Computed values

According to DFT (PBE), Mn2YGe2C in No. 123 (fixed LaMn2Ge2C cell) has a density of states N(E) averaged over approximately EF ± 0.2 eV of 0.693 states/eV per atom, a spin polarisation near the Fermi level of -11.58 % and a max. atomic spin moment ms of 0.915 μ_B. At the rigid-ion Morse (force field) level, stishovite (SiO2) shows a Voigt–Reuss–Hill shear modulus of 144.5 GPa, an E_Hill of 373.1 GPa, a C11 of 458.1 GPa, a C12 of 127.2 GPa, a C13 of 247.7 GPa and a C33 of 601.7 GPa. Experiment gives it a shear modulus of 220 GPa (stishovite), a Young's modulus of 536.16 GPa (stishovite, 298 K, isotropic aggregate average from single-crystal elastic constants), a C11 of 453 GPa (stishovite (rutile structure), 298 K), a C12 of 211 GPa (stishovite (rutile structure), 298 K), a C13 of 203 GPa (stishovite (rutile structure), 298 K) and a C33 of 762 GPa (single crystal, Brillouin scattering). At the PET-MAD-S 1.6 (machine-learned potential) level, TiWN in P31m shows a lowest ω_opt(Γ) (< 0 if imaginary) of 98.49 1/cm. According to r2SCAN+D4, γ-Si3N4 in Fd-3m has a lowest ω_opt(Γ) (< 0 if imaginary) of 321.2 1/cm and a mean electronic dielectric constant ε∞ of 4.886. When Si3N4 (amorphous) is measured, the electronic permittivity is 4.2. At the DFT (r2SCAN) level, FeCuSe2 in No. 111 (remark: not the ground state; doubtful: it includes the strain energy of another functional's geometry) shows a relative energy E_rel (reference: R-3m structure) of -82.27 meV atom⁻¹. At the DFT (r2SCAN) level, Rh2ThSi2 in No. 139 (-1.2% biaxial strain parallel to (100)) shows a length of lattice vector c of 9.993 angstrom, a calculated density of 9.751 g/cc, an average nearest-neighbor distance ⟨dNN⟩ of 2.552 angstrom, a smallest first-neighbour distance of silicon of 2.404 angstrom, a first-shell Si bond distance (max.) of 2.436 angstrom and an ε⊥ (normal to the (100) plane) of 1.100 %. According to DFT (PBE), GaScN2 in P4/mmm has a formation enthalpy of -0.9 eV atom⁻¹. At the DFT (PBE) level, Co3Mn in No. 166 (-1% biaxial strain parallel to (0001)) shows a theoretical energy band gap of 0.0 eV. At the EAM (force field) level, Fe2PtNi in Cmmm shows a lowest ω_opt(Γ) (< 0 if imaginary) of 89.66 1/cm. At the MACE-MPA-0 (machine-learned potential) level, Al2YLaO6 in No. 121 (+0.8% biaxial strain parallel to (001)) shows an energy difference ΔE with respect to the unstrained lattice of 1.358 meV atom⁻¹ and a mean in-plane normal stress in the tension-positive convention of 2.487 GPa. According to DFT (PBE), Sn5C3 in Pmm2 has a formation enthalpy of 0.8 eV atom⁻¹. According to DFT (PBE), WHfO5 in No. 31 (remark: doubtful) has a harmonic average of the effective mass of holes over crystal directions of 1.679 m₀. According to DFT (PBE), Ti4CN3 in R-3m (-1.5% biaxial strain in the (0001) plane) has a cell volume per atom of 10 Å^3/atom. At the PBE+U level, NiPdK3O4 in No. 63 shows a cell parameter a of 6.148 angstrom, a unit cell dimension b of 9.303 angstrom and a length of lattice vector c of 11.18 angstrom. According to DFT (PBEsol), VHfCo4Si4 in No. 65 (remark: doubtful: it includes the strain energy of another functional's geometry) has a formation enthalpy of -0.6 eV atom⁻¹. According to hybrid DFT (HSE06), SnHf2Ba3O9 in No. 47 (fixed Ba3Ti2SnO9 cell) has a theoretical lowest direct band-gap energy E_dir of 4.940 eV. According to SevenNet-0 (machine-learned potential), SnS2 in I4/m (-1.5% uniaxial strain along [001]) has a cell volume per atom of 28 Å^3/atom. According to hybrid DFT (HSE06), a free-standing 2D crystal of CrOCl (+1.6% equibiaxial in-plane strain) has a max. atomic spin moment ms of 2.940 μ_B. According to MACE-MPA-0 (machine-learned potential), MnNiBAs in Pm (at 6 GPa) has a cell volume per atom of 11 Å^3/atom. According to DFT (PBE), PbSiAs2 in No. 156 has a theoretical energy band gap of 0.0 eV. According to PET-OMAD-S (machine-learned potential), NbP in No. 216 has a formation enthalpy of 0.0 eV atom⁻¹. At the GFN1-xTB (tight binding) level, ZrSe2 in No. 137 shows a cell volume per atom of 24 Å^3/atom. According to DFT (LDA), RuSe2 in No. 164 has a cell volume per atom of 18 Å^3/atom. In the lab, RuSe2 (Pa-3) shows a volume of 17.41 Å³/atom (diffraction). According to DFT (LDA), zinc-blende Si0.5Ge0.5 has a mean electronic dielectric constant ε∞ of 14.89. According to DFT (PBEsol), a free-standing 2D crystal of ZrHf2S2Se4 (in-plane uniaxial ε = +2.25%, ⊥ shortest lattice translation, other dimensions kept constant) has an ionization potential of 5.7 eV. At the Stillinger-Weber (force field) level, ordered Cd0.75Zn0.25Te in No. 8 shows a cell volume per atom of 32 Å^3/atom. According to DFT (PBEsol), monoclinic WZnO4 (+0.75% strain applied along the [100] axis) has a cell parameter a of 4.706 angstrom, a unit cell dimension b of 5.701 angstrom, a length of lattice vector c of 4.917 angstrom, a calculated density of 7.885 g/cc, an average nearest-neighbor distance ⟨dNN⟩ of 1.881 angstrom and a smallest first-neighbour distance of zinc of 2.039 angstrom. In experiments on WZnO4 (P2/c), a = 4.693, b = 5.721, c = 4.928 Å (diffraction, on the paper's own axes). In experiments on unstrained WZnO4 (sanmartinite, P2/c), the density is 7.872 g/cm³ (X-ray density). According to r2SCAN+rVV10, ordered MoS0.75Te1.25 in No. 8 (-3.6% strain along [010], no Poisson relaxation) has an average nearest-neighbor distance ⟨dNN⟩ of 2.524 angstrom, a smallest first-neighbour distance of tellurium of 2.684 angstrom and a first-shell Te bond distance (max.) of 2.738 angstrom. According to DFT (PBE), tetragonal Ruddlesden-Popper Hf2Sr3O7 (-1.2% strain applied along the [110] axis) has a cell volume per atom of 15 Å^3/atom. According to DFT (PBE), Ge4N4SO in No. 8 has a cell volume per atom of 15 Å^3/atom. According to DFT (r2SCAN), GaBiCu2O4 in No. 164 has an electron effective mass of 0.52 m₀. According to DFT (PBEsol), NaLiZrMoO6 in R3 has a cell volume per atom of 12 Å^3/atom.